First-principles data

* half-Heusler ScPtSb, (110)-plane biaxial strain: -2%: WC calculated direct gap E_g,dir 0.747 eV
* CaLaRu2Sn2 [P4mm], (001)-plane biaxial strain: +1.5%: HSE06 cell volume per atom 24.9 Å³/atom
* Sc3Hf2ZrNi6 [C2/m]: r2SCAN mean bond length at the Zr site for 14-fold coordination 2.931 angstrom, mean bond length at the Hf site for 14-fold coordination 2.912 angstrom
* W3Mn [Cmmm]: HSE06 (remark: doubtful) E_f 0.20 eV/atom
* In2AlNSb2 [P3m1]: r2SCAN (remark: doubtful) electrical resistivity at 300 K 104.9 micro-ohm cm
* Sc2AsSe [R-3m]: MACE-MPA-0 (machine-learned potential) lowest zone-center optical phonon frequency (negative if imaginary) 136.1 cm⁻¹
* orthorhombic PdSi: r2SCAN longest Pd–X distance (X = first-shell neighbor) 2.913 angstrom
* Li6SbO5I [F-43m]: SevenNet-l3i5 (machine-learned potential) modulus of rigidity (Hill average) 27.35 GPa, Young's modulus (Voigt–Reuss–Hill average) 69.54 GPa, second-order elastic constant C11 81.77 GPa, second-order elastic constant C12 35.14 GPa, second-order elastic constant C44 30.42 GPa, ν_VRH 0.271
* Al2SnSe [I-42d]: r2SCAN+D3(BJ) E_f -0.27 eV/atom
* ZrTe2 [R-3m], (0001)-plane biaxial strain: +1%: HSE06+D3(BJ) cell volume per atom 29.5 Å³/atom
* ordered Cd0.75Zn0.25Se0.75Te0.25 [Pm], (010)-plane biaxial strain: -0.8%: Stillinger-Weber (force field) cell volume per atom 27.6 Å³/atom
* Ti2Pt2PbSi [R3m]: r2SCAN average electron effective mass 1.78 mₑ
* Mg3ZnGa2Al3 [P-62m]: r2SCAN cell volume per atom 17.9 Å³/atom
* L12 MnNi3 [Pm-3m], uniaxially strained by +1% along [110]: PET-OMat-S (machine-learned potential) cell volume per atom 11.3 Å³/atom [experimental value: unstrained MnNi3 (Pm-3m): volume 11.60 Å³/atom (diffraction)]
* Mg2PbSnS4 [Pmm2]: PBEsol calculated direct gap E_g,dir 0.978 eV
* Fe2Pt2Al [C2/m]: PBEsol B_0 204 GPa
* LT-TiPtGe, (110)-plane biaxial strain: -1.5%: r2SCAN calculated direct gap E_g,dir 1.928 eV
* B4 ZnO, +1.6% biaxial (11-20) strain at constant perpendicular cell length: r2SCAN average nearest-neighbor distance 1.995 angstrom, minimum distance from O to its nearest neighbors 1.995 angstrom, longest O–X distance (X = first-shell neighbor) 2.002 angstrom
* Ta2Tl [I4/mmm]: HSE06 density of states within about 0.2 eV of the Fermi energy 0.498 states/eV per atom, Fermi-surface average of v_F 5.518 10⁵ m/s
* ScAlCO [R-3m]: MACE-MPA-0 (machine-learned potential) lowest zone-center optical phonon frequency (negative if imaginary) 117.1 cm⁻¹
* Cs2AuAlH6 [Cm]: HSE06 E_f -0.25 eV/atom
* Si2C3 [C2/m]: PBEsol cell volume per atom 9.8 Å³/atom
* LuTeCl [P4/nmm], using the CeTeCl cell parameters: PBEsol+SOC calculated bandgap 0.48 eV
* SnPbGe4S2Te4 [Cm]: PBEsol lowest zone-center optical phonon frequency (negative if imaginary) 41.08 cm⁻¹
* PtCuAl [Imm2]: optPBE-vdW E_f -0.59 eV/atom
* FeIr3 [P4/mmm], (001)-plane biaxial strain: +0.75%: r2SCAN magnetization M 0.00 Bohr magnetons per atom
* LaSc2Ga3 [P4/mmm], -0.8% biaxial strain in the (001) plane: HSE06 cell volume per atom 21.1 Å³/atom
* Sr2YAgSe4 [P2/m], at 2 GPa: evGW0@r2SCAN calculated direct gap E_g,dir 2.546 eV
* Co3Si2 [R-3m]: PBEsol lowest zone-center optical phonon frequency (negative if imaginary) 79.36 cm⁻¹
* CaHfN2 [R-3m]: PBEsol cell volume per atom 12.7 Å³/atom
* hexagonal FeGe: HSEsol lowest zone-center optical phonon frequency (negative if imaginary) 103.0 cm⁻¹
* gamma-InSe: HSEsol calculated direct gap E_g,dir 1.021 eV [experimental value: smallest direct gap 1.35 eV (rhombohedral)]